DFT results

| compound | symmetry | case | functional | remark | result | measured |
|---|---|---|---|---|---|---|
| rock-salt NaCl(1 1 0) | - | 4.0 Å thick film | PBE+D3(BJ) | - | theoretical E$_{g}$ 4.50 eV | bulk NaCl (rock-salt, Fm-3m): band gap = 8.5 eV (approximate) |
| Li2TaNbO6 | R3 | - | PBEsol | - | shear modulus (VRH average) 78.72 GPa; VRH Young's modulus 195.5 GPa; mixing enthalpy with respect to R3c LiTaO$_{3}$ and R3c LiNbO$_{3}$ 1.352 meV/atom; Poisson's ratio (Hill) 0.241; longitudinal wave speed c$_{L}$ in a polycrystal 6.184 km s⁻¹; v$_{t}$ (polycrystal) 3.610 km s⁻¹ | - |
| rhombohedral TiTa$_{3}$C$_{3}$ | R3m, No. 160 | P on the C site (P$_{C}$) (site 1 of 3), 16.7% P doping | LDA | - | unit-cell edge length a 3.099 angstrom; unit-cell edge length c 30.84 angstrom; doped-site bond distance d$_{avg}$, averaged over the 6 nearest neighbours 2.474 angstrom; lattice volume change on a per-atom basis 5.303 % | - |
| Y2Sc2InN5 | I4mm | (110) surface, 4.7 Å film | PBE | doubtful: it includes the strain energy of another functional's geometry | γ$_{surf}$ 0.89 J m⁻² | - |
| baddeleyite-type TaNO(0 0 1) | - | 7.7 Å thick film | vdW-DF-C09 | doubtful: it includes the strain energy of another functional's geometry | γ$_{surf}$ 2.19 J m⁻² | - |
| MoSSe | P-3m1 | - | LDA | - | theoretical E$_{g}$ 0.47 eV | MoSSe (P3m1): optical gap = 1.78 eV (film, 1 layer, 0 K, photoluminescence of the neutral exciton) |
| monoclinic ordered PtS$_{0.5}$Se$_{1.5}$ | P2/m, No. 10 | - | r2SCAN+D3(BJ) | - | formation energy -0.46 eV per atom | - |
| orthorhombic LaTe$_{3}$ | Cmcm, No. 63 | 2D sheet, 1-layer | LDA (VWN) | doubtful | near-Fermi-level density of states (DOS, window half-width ≈ 0.2 eV) 0.240 states/eV per atom | - |
| hexagonal MoP | P-6m2, No. 187 | - | PBE | - | near-Fermi-level density of states (DOS, window half-width ≈ 0.2 eV) 0.406 states/eV per atom; mean Fermi velocity ⟨v$_{F}$⟩ 6.006 10⁵ m/s | - |
| In3Ga2P4As | R3m | - | SevenNet-l3i5 (machine-learned potential) | - | formation energy -0.28 eV per atom | - |
| tetragonal TiTaO$_{4}$(1 1 0) | I4$_{1}$md, No. 109 | 9.5 Å thick film | PW91 | doubtful: it includes the strain energy of another functional's geometry | γ$_{surf}$ 0.87 J m⁻² | - |
| rhombohedral Hf$_{3}$S$_{5}$Se | R3, No. 146 | 2D sheet, 2 layers thick | PBE+D3(BJ) | - | effective mass of electrons 0.41 m₀ | - |